Relaxed structures from a DFT study of interstitial Ru in ZrSiO4 (I41/amd)

They can include metastable forms and reference structures, such as a clean host or a free molecule. Learned potentials proposed many of the starting structures, and made any amorphous part.

A periodic cell (O64RuSi16Zr16, charge +2), relaxed in r2SCAN with forces of up to 0.23 eV/Å left:
97
Lattice="6.6226 -6.6226 5.988 6.6226 6.6226 5.988 -6.6226 -6.6226 5.988" pbc="T T T"
Ru 1.646 0.101 1.495
O -1.231 -1.742 2.665
O 1.234 -1.582 2.69
Si -0.033 -1.65 3.752
Zr 3.382 1.668 3.76
O 3.336 -0.448 4.14
O 3.325 -2.891 4.181
O 0.042 -2.877 4.797
O -0.046 -0.412 4.798
Zr 0.023 -4.973 5.211
Si 3.308 -1.652 5.241
O -2.082 -4.864 5.549
O 4.491 -4.973 5.638
O 2.074 1.63 5.592
O 2.075 -4.986 5.667
O 4.522 1.662 5.655
O -4.582 -5.082 5.955
O 2.08 -1.649 6.3
O 4.525 -1.647 6.31
Si 3.29 -4.976 6.741
Si -3.141 -4.886 6.729
Zr -0.008 -1.666 6.739
Zr 6.613 -1.648 6.73
Si 3.276 1.645 6.698
Zr 6.485 4.856 6.672
O -0.033 -6.19 7.144
O 6.478 -3.743 7.117
O 6.626 0.42 7.142
O 6.655 2.844 7.139
O 6.261 -6.206 7.22
O -0.011 -3.755 7.152
O -2.966 -6.205 7.742
O 3.328 -6.191 7.816
O 3.306 -3.756 7.81
O -3.184 -3.744 7.844
O 3.282 0.432 7.779
O 3.263 2.861 7.777
Zr 3.288 -8.282 8.235
Si 0.005 -4.975 8.22
Si 6.434 -4.886 8.232
Zr 3.3 -1.669 8.219
Si 6.635 1.629 8.215
Zr -3.191 -8.39 8.285
O 7.825 -1.684 8.641
O -1.174 -8.331 8.663
O 1.236 -8.263 8.651
O 5.384 -1.68 8.666
O -1.23 -1.648 8.652
O 1.213 -1.647 8.66
O 7.875 -5.079 9.009
O -1.196 -4.972 9.322
O 1.221 -4.988 9.293
O 5.401 1.648 9.254
O 7.838 1.632 9.302
O 5.376 -4.864 9.413
Zr 3.344 1.65 9.644
Si 0.04 -8.294 9.737
Si -0.012 -1.652 9.722
Si 6.614 -1.679 9.726
Zr 9.915 1.623 9.74
Zr 3.272 -4.974 9.752
O 9.878 -2.894 10.149
O 9.913 -0.453 10.15
O 3.248 -9.533 10.157
O 3.322 -7.076 10.155
O 3.249 -2.875 10.163
O 3.339 -0.413 10.163
O 0.036 -9.517 10.798
O 0.003 -7.074 10.799
O -0.028 -2.892 10.78
O 6.672 -2.911 10.792
O 6.596 -0.455 10.796
O -0.039 -0.447 10.822
Zr -0.086 -11.577 11.202
Si 3.303 -8.301 11.223
Zr 0.004 -4.997 11.207
Si 9.877 -1.672 11.213
Si 3.328 -1.649 11.21
Zr 6.571 -4.975 11.308
O 2.08 -4.99 11.648
O 4.516 -4.972 11.696
O 2.091 -8.309 12.307
O 4.533 -8.302 12.283
O 4.528 -1.741 12.294
O 11.091 -1.71 12.287
O 2.061 -1.581 12.273
O 8.682 -1.639 12.3
Si 3.284 -4.994 12.736
Zr 6.629 -1.658 12.717
O 6.636 -6.191 13.17
O 6.655 -3.759 13.172
O 3.29 -6.204 13.807
O 3.262 -3.779 13.812
Zr 3.307 -8.27 14.215
Si 6.641 -4.977 14.249
O 5.397 -4.962 15.294
O 7.842 -4.991 15.357

A periodic cell (O64RuSi16Zr16, charge +4, atomic moments summing to 1.9 μB), relaxed in r2SCAN:
97
Lattice="6.6226 -6.6226 5.988 6.6226 6.6226 5.988 -6.6226 -6.6226 5.988" pbc="T T T"
Ru 1.642 0.124 1.501
O -1.207 -1.751 2.643
O 1.269 -1.462 2.687
Si -0.032 -1.623 3.751
Zr 3.432 1.69 3.801
O 3.353 -0.448 4.129
O 3.343 -2.896 4.188
O 0.076 -2.863 4.772
O -0.048 -0.387 4.792
Zr 0.029 -4.97 5.205
Si 3.314 -1.643 5.247
O -2.097 -4.871 5.535
O 4.484 -4.999 5.646
O 2.08 1.63 5.565
O 2.071 -4.99 5.672
O 4.532 1.682 5.661
O -4.61 -5.167 6.086
O 2.085 -1.643 6.3
O 4.533 -1.644 6.312
Zr 6.404 4.792 6.631
Si -3.091 -4.876 6.748
Zr -0.001 -1.665 6.739
Zr 6.614 -1.64 6.745
Si 3.267 1.65 6.689
Si 3.279 -4.976 6.752
O -0.053 -6.19 7.136
O -0.017 -3.755 7.141
O 6.453 -3.758 7.095
O 6.629 0.42 7.137
O 6.691 2.846 7.14
O 6.313 -6.249 7.235
O -3.022 -6.254 7.728
O 3.346 -6.191 7.824
O 3.31 -3.756 7.819
O 3.282 0.439 7.769
O 3.256 2.87 7.763
O -3.161 -3.761 7.866
Zr 3.281 -8.272 8.248
Si 0.014 -4.974 8.209
Si 6.382 -4.87 8.217
Zr 3.297 -1.667 8.222
Si 6.647 1.622 8.212
Zr -3.102 -8.459 8.323
O 1.248 -8.246 8.645
O 7.821 -1.699 8.639
O -1.237 -1.643 8.649
O -1.145 -8.335 8.673
O 5.378 -1.689 8.669
O 1.211 -1.642 8.658
O 7.896 -5.158 8.887
O 5.412 1.663 9.244
O -1.19 -4.999 9.314
O 1.222 -4.99 9.289
O 7.841 1.624 9.305
O 5.386 -4.869 9.427
Zr 3.369 1.656 9.596
Si 0.076 -8.289 9.746
Si 6.609 -1.683 9.726
Si -0.017 -1.642 9.712
Zr 9.893 1.601 9.746
Zr 3.264 -4.97 9.757
O 9.904 -0.454 10.143
O 3.245 -9.541 10.155
O 3.332 -7.079 10.156
O 3.218 -2.864 10.188
O 9.863 -2.894 10.15
O 3.338 -0.388 10.173
O 0.055 -9.517 10.797
O 0.014 -7.076 10.806
O -0.048 -2.896 10.769
O 6.676 -2.918 10.793
O 6.589 -0.455 10.794
O -0.054 -0.448 10.831
Zr -0.139 -11.554 11.159
Si 3.309 -8.307 11.222
Zr 0.023 -5.019 11.203
Si 9.844 -1.667 11.203
Si 3.323 -1.626 11.214
Zr 6.549 -4.964 11.352
O 2.076 -5 11.644
O 4.506 -4.96 11.706
O 2.096 -8.324 12.308
O 4.54 -8.313 12.281
O 4.507 -1.756 12.316
O 11.066 -1.712 12.274
O 8.672 -1.625 12.304
O 2.028 -1.478 12.282
Si 3.27 -5.004 12.737
Zr 6.639 -1.649 12.7
O 6.637 -6.182 13.18
O 6.662 -3.752 13.186
O 3.288 -6.205 13.811
O 3.228 -3.781 13.81
Zr 3.304 -8.265 14.204
Si 6.651 -4.972 14.26
O 5.385 -4.941 15.287
O 7.837 -4.991 15.385

A periodic cell (O64RuSi16Zr16), relaxed in r2SCAN with forces of up to 0.19 eV/Å left:
97
Lattice="6.6226 -6.6226 5.988 6.6226 6.6226 5.988 -6.6226 -6.6226 5.988" pbc="T T T"
O 1.184 -1.524 2.629
O -1.261 -1.728 2.679
Si -0.042 -1.619 3.732
Zr 3.301 1.672 3.789
O 3.263 -2.874 4.147
O 3.284 -0.439 4.138
O 0.056 -2.86 4.773
O -0.012 -0.411 4.808
Zr 0.031 -4.953 5.21
Si 3.292 -1.652 5.224
O -2.063 -4.878 5.596
O 4.469 -4.915 5.6
O 2.072 -4.982 5.661
O 2.105 1.6 5.712
O 4.538 1.632 5.663
O -4.532 -5.017 5.818
O 2.087 -1.652 6.308
O 4.521 -1.665 6.283
Zr 6.523 4.89 6.646
Si 3.3 -4.982 6.723
Si -3.173 -4.881 6.743
Zr 6.61 -1.7 6.74
Zr -0.005 -1.644 6.717
Si 3.334 1.623 6.752
O 6.143 -6.22 7.071
O -0.001 -3.745 7.146
O 6.618 2.828 7.135
O -0.02 -6.178 7.15
O 6.571 -3.761 7.16
O 6.635 0.397 7.154
Ru -5.101 -6.439 7.34
O -3.053 -6.176 7.768
O 3.304 -6.209 7.783
O 3.323 -3.769 7.793
O -3.237 -3.724 7.842
O 3.349 0.408 7.831
O 3.31 2.844 7.82
Zr -3.271 -8.359 8.229
Zr 3.288 -8.3 8.228
Si 0.01 -4.963 8.23
Zr 3.308 -1.69 8.219
Si 6.624 1.621 8.213
Si 6.741 -4.958 8.29
O -1.231 -1.663 8.614
O 1.221 -1.696 8.646
O 5.39 -1.646 8.65
O -1.216 -8.311 8.672
O 1.214 -8.285 8.658
O 7.828 -1.682 8.687
O -1.204 -4.969 9.311
O 1.243 -4.983 9.286
O 5.454 -5.011 9.331
O 5.404 1.638 9.28
O 7.846 1.651 9.283
O 7.815 -4.563 9.53
Si 0.007 -8.31 9.739
Zr 3.367 -5.002 9.707
Si -0.019 -1.689 9.688
Si 6.592 -1.645 9.743
Zr 3.322 1.621 9.705
Zr 9.929 1.644 9.718
O 3.303 -7.093 10.143
O 3.369 -2.911 10.105
O 3.24 -9.543 10.17
O 9.947 -2.873 10.157
O 3.278 -0.462 10.198
O 9.91 -0.438 10.157
O 0.005 -9.531 10.804
O 0.002 -7.088 10.801
O -0.056 -2.917 10.751
O -0.041 -0.474 10.751
O 6.608 -0.399 10.786
O 6.499 -2.808 10.875
Si 3.291 -8.306 11.222
Zr 0.017 -5.005 11.202
Si 3.314 -1.733 11.214
Si 9.882 -1.663 11.221
Zr -0.083 -11.626 11.254
Zr 6.625 -4.915 11.262
O 2.098 -4.992 11.636
O 4.529 -4.981 11.651
O 2.088 -8.299 12.316
O 4.529 -8.306 12.267
O 2.09 -1.918 12.258
O 4.511 -1.67 12.312
O 8.663 -1.665 12.285
O 11.076 -1.71 12.303
Si 3.31 -4.995 12.711
Zr 6.598 -1.642 12.733
O 6.638 -6.201 13.173
O 6.643 -3.75 13.187
O 3.307 -6.21 13.786
O 3.335 -3.795 13.808
Zr 3.299 -8.269 14.228
Si 6.643 -4.984 14.245
O 5.404 -4.98 15.295
O 7.855 -5.004 15.333

A periodic cell (O64RuSi16Zr16, charge -2), relaxed in r2SCAN with forces of up to 0.19 eV/Å left:
97
Lattice="6.6226 -6.6226 5.988 6.6226 6.6226 5.988 -6.6226 -6.6226 5.988" pbc="T T T"
Ru 1.643 0.168 1.488
O -1.214 -1.652 2.641
O 1.212 -1.847 2.684
Si -0.016 -1.68 3.733
Zr 3.231 1.605 3.666
O 3.332 -2.913 4.192
O 3.282 -0.482 4.187
O -0.058 -2.883 4.828
O 0.046 -0.441 4.78
Zr -0.072 -4.972 5.254
Si 3.306 -1.691 5.257
O -2.177 -5.023 5.645
O 4.494 -4.951 5.621
O 4.52 1.6 5.646
O 2.056 -4.972 5.675
O 2.067 1.562 5.714
O 2.083 -1.704 6.319
O 4.525 -1.664 6.325
Si 3.305 -4.97 6.716
Si -3.524 -4.944 6.653
Zr -0.013 -1.658 6.717
Zr 6.618 -1.708 6.735
Si 3.317 1.608 6.724
Zr 6.559 4.896 6.683
O 6.254 -6.217 7.083
O 6.56 2.811 7.133
O -0.004 -6.195 7.175
O -0.037 -3.758 7.159
O 6.589 -3.746 7.181
O 6.634 0.387 7.172
O 3.299 -6.194 7.787
O 3.331 -3.758 7.802
O -3.296 -3.746 7.784
O 3.345 0.403 7.811
O 3.315 2.855 7.773
O -2.965 -6.216 7.877
Zr 3.326 -8.276 8.209
Si -0.01 -4.97 8.245
Zr 3.307 -1.66 8.242
Si 6.623 1.618 8.23
Zr -3.265 -8.351 8.277
Si 6.819 -4.944 8.31
O -1.229 -1.663 8.636
O 1.211 -1.706 8.64
O -1.181 -8.315 8.666
O 1.246 -8.316 8.678
O 7.825 -1.679 8.687
O 5.39 -1.642 8.668
O -1.199 -4.953 9.338
O 1.24 -4.971 9.286
O 5.472 -5.022 9.317
O 5.407 1.636 9.305
O 7.841 1.66 9.298
O 7.775 -4.4 9.581
Si 0.023 -8.319 9.746
Zr 3.369 -4.971 9.708
Si -0.011 -1.691 9.704
Zr 9.94 1.621 9.735
Zr 3.304 1.707 9.704
Si 6.594 -1.647 9.754
O 3.469 -9.411 10.048
O 3.353 -2.881 10.131
O 9.971 -2.9 10.137
O 3.29 -7.024 10.154
O 9.9 -0.463 10.152
O 3.247 -0.441 10.181
O -0.054 -9.526 10.812
O 0.016 -7.085 10.797
O -0.038 -2.913 10.769
O 0.015 -0.483 10.773
O 6.628 -0.403 10.797
O 6.448 -2.788 10.902
Si 3.322 -8.27 11.196
Zr -0.02 -5.002 11.212
Zr 6.612 -4.917 11.247
Si 3.31 -1.68 11.228
Si 9.894 -1.695 11.204
Zr 0.066 -11.642 11.299
O 2.144 -11.02 11.371
O 4.511 -4.985 11.645
O 2.076 -4.961 11.652
O 2.091 -8.301 12.261
O 4.528 -8.267 12.281
O 2.084 -1.85 12.278
O 4.509 -1.65 12.319
O 8.671 -1.694 12.273
O 11.098 -1.692 12.284
Si 3.295 -5.004 12.719
Zr 6.591 -1.654 12.743
O 6.575 -6.22 13.14
O 6.604 -3.768 13.177
O 3.281 -6.235 13.776
O 3.358 -3.812 13.817
Zr 3.299 -8.328 14.21
Si 6.602 -5.015 14.227
O 7.851 -5.06 15.237
O 5.397 -5.024 15.303

A periodic cell (O64RuSi16Zr16, charge -4), relaxed in r2SCAN with forces of up to 0.25 eV/Å left:
97
Lattice="6.6226 -6.6226 5.988 6.6226 6.6226 5.988 -6.6226 -6.6226 5.988" pbc="T T T"
O 0.485 0.379 1.092
O -1.226 -1.81 2.712
O 1.22 -1.692 2.659
Si 0.013 -1.683 3.745
Zr 3.383 1.633 3.698
O 3.168 -2.795 4.082
O 3.338 -0.414 4.157
O 0.049 -2.893 4.836
O -0.009 -0.455 4.802
Si 3.311 -1.648 5.216
Zr 0.052 -4.998 5.256
O 4.402 -4.503 5.445
O 2.132 -5.076 5.574
O -4.49 -4.914 5.62
O 4.556 1.654 5.627
O -2.063 -4.927 5.655
O 2.137 1.641 5.659
O 4.55 -1.66 6.265
O 2.108 -1.623 6.299
Si -3.298 -4.969 6.705
Zr 0.038 -1.721 6.736
Zr 6.642 -1.721 6.738
Si 3.353 1.643 6.73
Zr 6.705 4.897 6.683
Si 3.371 -5.093 6.762
O -0.14 -6.241 7.104
O 6.654 2.809 7.148
O 0.22 -3.828 7.151
O 6.69 -3.742 7.219
O 6.594 0.364 7.193
Ru 5.041 -6.525 7.512
O -3.276 -6.205 7.768
O -3.275 -3.772 7.817
O 3.32 -3.704 7.752
O 3.38 0.404 7.78
O 3.327 2.853 7.805
O 2.11 -5.856 7.946
Zr -3.323 -8.294 8.205
Si 0.413 -5.106 8.226
Zr 3.347 -1.715 8.222
Si 6.622 1.606 8.23
Zr 3.212 -8.221 8.252
Si 6.457 -4.971 8.33
O -1.187 -1.748 8.623
O -1.276 -8.342 8.705
O 1.131 -8.336 8.653
O 1.249 -1.683 8.663
O 5.444 -1.695 8.672
O 7.886 -1.662 8.677
O -1.03 -5.1 9.252
O 7.826 -5.027 9.335
O 7.85 1.627 9.281
O 5.409 1.66 9.302
Zr 3.392 -5.01 9.602
O 1.251 -4.58 9.575
O 5.508 -4.4 9.597
Si 0.015 -1.699 9.714
Si 6.667 -1.674 9.744
Zr 3.297 1.667 9.726
Zr 9.953 1.695 9.744
Si -0.045 -8.342 9.76
O 3.356 -2.876 10.129
O 9.938 -2.896 10.145
O 3.283 -9.499 10.161
O 3.256 -7.067 10.179
O 10.028 -0.466 10.162
O 3.357 -0.439 10.164
O 0.004 -0.463 10.747
O 0.012 -9.541 10.835
O 0.042 -7.104 10.805
O -0.061 -2.864 10.83
O 6.603 -0.421 10.761
O 6.821 -2.796 10.906
Si 3.314 -8.295 11.233
Zr 0.047 -4.978 11.204
Si 3.371 -1.683 11.199
Si 9.964 -1.678 11.232
Zr 6.655 -4.935 11.252
Zr -0.155 -11.677 11.404
O 4.57 -5.068 11.708
O 2.086 -5.06 11.755
O 2.119 -8.301 12.332
O 4.555 -8.317 12.282
O 11.179 -1.823 12.29
O 2.161 -1.73 12.271
O 4.578 -1.701 12.281
O 8.74 -1.615 12.298
Si 3.342 -5.027 12.739
Zr 6.637 -1.651 12.733
O 6.667 -6.255 13.162
O 6.631 -3.791 13.171
O 3.35 -6.24 13.822
O 3.349 -3.774 13.785
Zr 3.339 -8.288 14.231
Si 6.655 -5.031 14.236
O 7.9 -5.017 15.247
O 5.419 -5.046 15.269

A periodic cell (O64RuSi16Zr16, charge -3, atomic moments summing to 0.8 μB), relaxed in r2SCAN with forces of up to 0.18 eV/Å left:
97
Lattice="6.6226 -6.6226 5.988 6.6226 6.6226 5.988 -6.6226 -6.6226 5.988" pbc="T T T"
Ru 1.647 0.182 1.493
O 1.197 -1.891 2.71
O -1.225 -1.655 2.655
Zr 3.221 1.599 3.639
Si -0.023 -1.691 3.741
O 3.33 -2.917 4.199
O 3.282 -0.474 4.196
O -0.076 -2.886 4.846
O 0.042 -0.443 4.782
Zr -0.074 -4.974 5.257
Si 3.306 -1.689 5.254
O -2.176 -5.018 5.643
O 4.492 -4.95 5.618
O 2.053 -4.97 5.675
O 2.064 1.564 5.713
O 4.525 1.601 5.655
O 2.082 -1.704 6.317
O 4.521 -1.663 6.326
Si 3.304 -4.969 6.711
Si -3.524 -4.942 6.655
Zr -0.014 -1.657 6.724
Zr 6.62 -1.708 6.737
Si 3.315 1.609 6.721
Zr 6.569 4.898 6.699
O 6.25 -6.201 7.086
O 6.577 2.795 7.134
O 0.003 -6.187 7.174
O -0.034 -3.758 7.166
O 6.578 -3.737 7.189
O 6.64 0.384 7.177
O 3.292 -6.188 7.786
O 3.329 -3.759 7.796
O -3.284 -3.736 7.774
O 3.339 0.406 7.809
O 3.309 2.852 7.774
O -2.955 -6.199 7.876
Zr 3.33 -8.275 8.2
Zr 3.308 -1.66 8.237
Si 6.629 1.613 8.234
Zr -3.275 -8.349 8.259
Si -0.009 -4.969 8.25
Si 6.818 -4.942 8.306
O -1.226 -1.663 8.636
O 1.212 -1.703 8.644
O -1.171 -8.301 8.662
O 1.251 -8.315 8.683
O 7.82 -1.676 8.693
O 5.386 -1.636 8.67
O -1.197 -4.951 9.342
O 1.243 -4.971 9.286
O 5.471 -5.02 9.32
O 5.405 1.636 9.302
O 7.837 1.647 9.313
O 7.767 -4.396 9.584
Si 0.023 -8.314 9.746
Zr 3.371 -4.973 9.704
Si -0.011 -1.688 9.709
Zr 9.942 1.627 9.729
Zr 3.302 1.705 9.705
Si 6.59 -1.647 9.755
O 3.471 -9.413 10.049
O 3.37 -2.885 10.115
O 9.971 -2.899 10.138
O 3.295 -7.025 10.151
O 9.898 -0.458 10.153
O 3.253 -0.443 10.178
O -0.055 -9.523 10.809
O 0.019 -7.08 10.798
O -0.035 -2.918 10.761
O 0.013 -0.473 10.766
O 6.622 -0.403 10.799
O 6.446 -2.79 10.9
Si 3.327 -8.27 11.194
Zr -0.023 -4.994 11.217
Zr 6.612 -4.919 11.248
Si 3.317 -1.69 11.22
Si 9.894 -1.692 11.204
Zr 0.075 -11.645 11.323
O 2.15 -11.016 11.367
O 2.08 -4.974 11.637
O 4.511 -4.986 11.647
O 2.097 -8.299 12.256
O 4.532 -8.26 12.278
O 2.096 -1.892 12.251
O 4.52 -1.653 12.306
O 8.667 -1.694 12.268
O 11.088 -1.68 12.288
Si 3.288 -5.009 12.717
Zr 6.587 -1.653 12.75
O 6.579 -6.217 13.14
O 6.609 -3.769 13.177
O 3.275 -6.24 13.772
O 3.339 -3.827 13.817
Zr 3.298 -8.327 14.21
Si 6.602 -5.013 14.228
O 7.852 -5.059 15.236
O 5.392 -5.022 15.294

A periodic cell (O64RuSi16Zr16, charge -1, atomic moments summing to 0.9 μB), relaxed in r2SCAN with forces of up to 0.21 eV/Å left:
97
Lattice="6.6226 -6.6226 5.988 6.6226 6.6226 5.988 -6.6226 -6.6226 5.988" pbc="T T T"
O -1.211 -1.656 2.643
O 1.207 -1.878 2.696
Si -0.019 -1.713 3.744
Zr 3.335 1.621 3.703
O 3.34 -2.909 4.199
O 3.302 -0.471 4.202
O -0.068 -2.904 4.843
O 0.024 -0.459 4.774
Zr -0.072 -4.992 5.256
Si 3.308 -1.687 5.265
O -2.166 -5.01 5.639
O 4.497 -4.955 5.634
O 2.053 -4.977 5.671
O 2.068 1.616 5.675
O 4.521 1.621 5.653
O 2.075 -1.698 6.317
O 4.525 -1.658 6.333
Si 3.293 -4.964 6.721
Si -3.488 -4.942 6.662
Zr -0.015 -1.675 6.732
Zr 6.618 -1.672 6.724
Si 3.298 1.63 6.72
Zr 6.57 4.887 6.712
O 6.296 -6.179 7.147
O 6.561 -3.73 7.148
O 6.568 2.818 7.141
O -0.004 -6.204 7.176
O -0.033 -3.764 7.166
O 6.626 0.401 7.166
Ru -4.893 -6.453 7.551
O 3.3 -6.186 7.794
O -3.28 -3.747 7.798
O 3.304 -3.748 7.801
O 3.311 0.416 7.795
O 3.308 2.866 7.777
O -2.889 -6.206 7.893
Zr 3.323 -8.265 8.212
Si -0.006 -4.978 8.24
Si 6.589 -4.92 8.246
Zr 3.303 -1.654 8.241
Si 6.617 1.62 8.236
Zr -3.247 -8.346 8.288
O -1.17 -8.319 8.654
O 1.25 -8.306 8.671
O -1.228 -1.657 8.662
O 1.207 -1.679 8.652
O 5.39 -1.658 8.672
O 7.828 -1.684 8.655
O 1.23 -4.977 9.294
O 5.378 -4.952 9.329
O 5.399 1.631 9.304
O 7.832 1.645 9.305
O -1.181 -4.934 9.354
O 7.779 -4.786 9.395
Si 0.027 -8.302 9.734
Zr 3.303 -4.96 9.726
Si -0.006 -1.669 9.727
Si 6.613 -1.666 9.735
Zr 9.923 1.622 9.742
Zr 3.298 1.711 9.705
O 3.455 -9.414 10.059
O 3.313 -2.873 10.141
O 9.929 -2.902 10.146
O 3.293 -7.022 10.159
O 9.906 -0.463 10.151
O 3.267 -0.427 10.171
O -0.049 -9.509 10.8
O 0.013 -7.072 10.794
O -0.017 -2.896 10.791
O 6.591 -2.865 10.829
O 0.02 -0.459 10.81
O 6.619 -0.441 10.801
Zr 0.036 -11.602 11.229
Si 3.324 -8.267 11.202
Zr -0.01 -4.988 11.222
Zr 6.606 -4.97 11.239
Si 3.318 -1.661 11.224
Si 9.903 -1.687 11.212
O 2.128 -11.073 11.388
O 2.075 -4.958 11.662
O 4.511 -4.984 11.653
O 2.089 -8.301 12.261
O 4.527 -8.264 12.292
O 2.084 -1.763 12.285
O 4.534 -1.69 12.292
O 8.688 -1.675 12.287
O 11.12 -1.687 12.281
Si 3.299 -4.999 12.729
Zr 6.613 -1.672 12.727
O 6.578 -6.218 13.127
O 6.601 -3.772 13.153
O 3.281 -6.229 13.785
O 3.339 -3.804 13.821
Zr 3.304 -8.323 14.21
Si 6.594 -5.007 14.209
O 7.832 -5.039 15.238
O 5.396 -5.014 15.3

A periodic cell (O64RuSi16Zr16, charge +1, atomic moments summing to 1 μB), relaxed in r2SCAN with forces of up to 0.20 eV/Å left:
97
Lattice="6.6226 -6.6226 5.988 6.6226 6.6226 5.988 -6.6226 -6.6226 5.988" pbc="T T T"
O -1.244 -1.737 2.673
O 1.208 -1.561 2.664
Si -0.036 -1.646 3.745
Zr 3.343 1.668 3.777
O 3.31 -0.442 4.136
O 3.296 -2.883 4.162
O 0.048 -2.876 4.79
O -0.046 -0.423 4.805
Zr 0.03 -4.968 5.209
Si 3.299 -1.651 5.228
O -2.06 -4.864 5.57
O 4.489 -4.95 5.625
O 2.079 -4.987 5.658
O 2.091 1.632 5.652
O 4.529 1.645 5.663
O -4.538 -5.027 5.851
O 4.523 -1.657 6.294
O 2.082 -1.647 6.301
Si 3.295 -4.98 6.731
Si -3.147 -4.879 6.73
Zr -0.006 -1.656 6.733
Zr 6.61 -1.661 6.73
Si 3.302 1.637 6.729
Zr 6.525 4.872 6.682
O -0.021 -6.186 7.147
O 6.545 -3.75 7.138
O 6.63 0.411 7.145
O 6.631 2.837 7.142
O 6.217 -6.19 7.189
O -0.011 -3.75 7.152
Ru -5.003 -6.456 7.414
O -2.968 -6.184 7.747
O 3.308 -6.201 7.8
O 3.299 -3.759 7.793
O -3.228 -3.736 7.845
O 3.31 0.421 7.807
O 3.292 2.854 7.804
Zr -3.235 -8.369 8.247
Zr 3.288 -8.292 8.232
Si -0.001 -4.97 8.224
Zr 3.303 -1.68 8.218
Si 6.629 1.624 8.216
Si 6.514 -4.909 8.261
O -1.229 -1.642 8.647
O -1.196 -8.32 8.661
O 1.226 -8.275 8.653
O 1.215 -1.667 8.661
O 5.391 -1.661 8.653
O 7.829 -1.678 8.656
O -1.205 -4.966 9.32
O 1.219 -4.982 9.293
O 7.797 -4.897 9.31
O 5.402 1.635 9.268
O 7.844 1.638 9.291
O 5.355 -4.91 9.369
Si 0.02 -8.298 9.732
Zr 3.29 -4.987 9.734
Si -0.013 -1.66 9.719
Si 6.608 -1.661 9.729
Zr 3.331 1.632 9.684
Zr 9.924 1.637 9.725
O 3.319 -2.898 10.117
O 3.248 -9.538 10.164
O 3.31 -7.087 10.151
O 9.904 -2.884 10.156
O 3.305 -0.442 10.185
O 9.915 -0.446 10.155
O 0.018 -9.519 10.799
O 0.002 -7.077 10.796
O -0.05 -2.899 10.774
O 6.613 -2.87 10.816
O -0.022 -0.452 10.811
O 6.605 -0.433 10.791
Zr -0.073 -11.587 11.213
Si 3.298 -8.305 11.224
Zr 0.006 -4.995 11.208
Si 3.32 -1.706 11.207
Si 9.888 -1.667 11.221
Zr 6.603 -4.957 11.258
O 2.086 -4.986 11.646
O 4.523 -4.982 11.673
O 2.087 -8.3 12.309
O 4.529 -8.308 12.283
O 2.078 -1.807 12.256
O 4.528 -1.716 12.292
O 8.68 -1.653 12.296
O 11.097 -1.7 12.295
Si 3.3 -4.994 12.725
Zr 6.617 -1.658 12.72
O 6.64 -6.194 13.162
O 6.648 -3.756 13.167
O 3.297 -6.209 13.797
O 3.304 -3.788 13.813
Zr 3.305 -8.268 14.223
Si 6.641 -4.979 14.237
O 5.404 -4.974 15.293
O 7.845 -4.992 15.339

A periodic cell (O64RuSi16Zr16, charge +3, atomic moments summing to 1 μB), relaxed in r2SCAN with forces of up to 0.41 eV/Å left:
97
Lattice="6.6226 -6.6226 5.988 6.6226 6.6226 5.988 -6.6226 -6.6226 5.988" pbc="T T T"
Ru 1.646 0.111 1.492
O -1.225 -1.743 2.651
O 1.246 -1.533 2.673
Si -0.035 -1.636 3.745
Zr 3.417 1.68 3.773
O 3.339 -0.45 4.136
O 3.333 -2.894 4.188
O 0.059 -2.868 4.78
O -0.039 -0.397 4.79
Zr 0.027 -4.973 5.201
Si 3.311 -1.65 5.247
O -2.093 -4.864 5.533
O 4.482 -4.979 5.641
O 2.073 1.629 5.569
O 2.069 -4.985 5.67
O 4.527 1.666 5.652
O -4.603 -5.147 6.055
O 2.082 -1.647 6.302
O 4.529 -1.643 6.313
Zr 6.434 4.825 6.644
Si 3.28 -4.974 6.746
Si -3.102 -4.891 6.743
Zr -0.007 -1.666 6.738
Zr 6.615 -1.643 6.739
Si 3.27 1.647 6.683
O -0.041 -6.188 7.141
O -0.015 -3.756 7.144
O 6.459 -3.747 7.115
O 6.631 0.422 7.139
O 6.67 2.849 7.137
O 6.267 -6.218 7.21
O -2.974 -6.218 7.751
O 3.336 -6.189 7.82
O 3.31 -3.757 7.818
O -3.163 -3.747 7.847
O 3.276 0.435 7.767
O 3.256 2.864 7.762
Zr 3.283 -8.276 8.236
Si 0.014 -4.973 8.215
Si 6.396 -4.891 8.218
Zr 3.301 -1.67 8.222
Si 6.643 1.629 8.21
Zr -3.14 -8.422 8.315
O 1.242 -8.256 8.649
O 7.822 -1.693 8.642
O -1.233 -1.644 8.649
O -1.159 -8.335 8.673
O 5.38 -1.681 8.672
O 1.212 -1.647 8.659
O 7.898 -5.147 8.907
O 5.407 1.655 9.243
O -1.187 -4.979 9.32
O 1.226 -4.986 9.291
O 7.84 1.633 9.303
O 5.388 -4.864 9.429
Zr 3.363 1.658 9.606
Si 0.059 -8.295 9.745
Si 6.612 -1.682 9.73
Si -0.016 -1.65 9.716
Zr 9.904 1.616 9.74
Zr 3.269 -4.973 9.761
O 9.868 -2.894 10.144
O 9.906 -0.453 10.147
O 3.244 -9.539 10.154
O 3.326 -7.077 10.153
O 3.235 -2.866 10.18
O 3.333 -0.397 10.171
O 0.048 -9.518 10.805
O 0.01 -7.075 10.803
O -0.038 -2.895 10.773
O 6.675 -2.917 10.795
O 6.592 -0.455 10.797
O -0.044 -0.449 10.825
Zr -0.121 -11.565 11.189
Si 3.306 -8.304 11.22
Zr 0.014 -5.006 11.206
Si 9.858 -1.673 11.205
Si 3.328 -1.635 11.216
Zr 6.551 -4.967 11.346
O 2.078 -4.99 11.648
O 4.51 -4.966 11.706
O 2.095 -8.317 12.308
O 4.538 -8.304 12.277
O 4.52 -1.742 12.309
O 11.076 -1.714 12.278
O 8.675 -1.634 12.301
O 2.048 -1.532 12.287
Si 3.275 -4.993 12.741
Zr 6.633 -1.653 12.714
O 6.643 -6.188 13.182
O 6.662 -3.757 13.187
O 3.286 -6.201 13.81
O 3.247 -3.774 13.814
Zr 3.304 -8.263 14.208
Si 6.647 -4.975 14.266
O 5.391 -4.957 15.298
O 7.844 -4.993 15.38
